With r2SCAN+rVV10, we obtain for type-II clathrate Na₃Si₁₇ a formation energy from the elements of 0.00 eV/atom.
Calculations on nickelphosphide (trinickel phosphide) with revPBE yield a μ_spin(Ni) of 0.00 μB.
Calculations on 2H-tungsten(IV) selenide with PBE0 yield a computed E_g of 2.59 eV. In the lab, it shows a band gap of 1.2 eV (indirect).
With optB86b-vdW, we obtain for NaCl-type thorium monosulphide a cell length a of 5.696 Å. As measured, it has a = 5.67 Å (NaCl type).
Calculations on tetragonal HfAu₂ (I4/mmm) with vdW-DF-cx yield a cell length a of 3.525 Å and a c of 8.685 Å. Measurements on HfAu2 (I4/mmm) find a = 3.527, c = 8.663 Å (MoSi2 type).
With B3LYP, we obtain for cubic neodymium hexaboride (Pm3̄m) a formation energy from the elements of -0.51 eV/atom. In experiments on it, the formation enthalpy is -327 kJ/mol (at 298 K).
With HSE06, corrected for spin-orbit coupling, we obtain for hexagonal potassium nonahydridorhenate(VII) (P6̄2m) a computed E_g of 6.32 eV.
Calculations on olivine-type cadmium orthogermanate (Pnma) (on the r2SCAN structure) with evGW0 yield a computed minimum vertical gap between the valence and conduction bands of 3.50 eV.